First-principles data

* intermetallic MnCoPtPd (Pmm2, no. 25), -1.5% uniaxial strain along [100], other dimensions held: GGA-PBEsol magnetic moment 0.00 μB per atom
* intermetallic PdNiAg2 (Pmmm, no. 47), +1.6% biaxial strain in the (010) plane: RPBE magnetic moment 0.12 μB per atom
* Ag2NiSn (F-43m), on the lattice of Cu2NiSn: GGA-PBEsol magnetic moment 0.00 μB per atom
* Mn3Co2Pt5 (P2/m), +2.25% shear strain between [001] and [010]: GGA-PBE magnetic moment 1.65 μB per atom
* barium iron zinc arsenide (BaFeZnAs2) (Pnma, no. 62): GGA-PBE magnetic moment 0.00 μB per atom
* Rb2Ni3TiF12 (R-3m): PBE+U magnetic moment 0.11 μB per atom
* NaMnGe2O6 (C2/c): PBE+U magnetic moment 0.40 μB per atom
* CsRb3MnO4 (P-1): PBE+U magnetic moment 0.33 μB per atom
* FeCo2Pt (Pmm2): AM05 magnetic moment 1.56 μB per atom
* potassium chromium gallium oxide (K2Cr2Ga2O7) (P-3m1, no. 164): PBE+U magnetic moment 0.00 μB per atom
* Hg2CuTi-type CoMn2Ge, +1% uniaxial strain along [001], other dimensions held: GGA-PBEsol (remark: doubtful) magnetic moment 0.75 μB per atom; vs lab value: unstrained CoMn2Ge (F-43m): saturation moment per atom = 0.7475 μB (polycrystal, 5 K, SQUID)
* intermetallic Fe3Al (Fm-3m, no. 225): r²SCAN magnetic moment 1.76 μB per atom; vs lab value: saturation moment per atom = 1.3 μB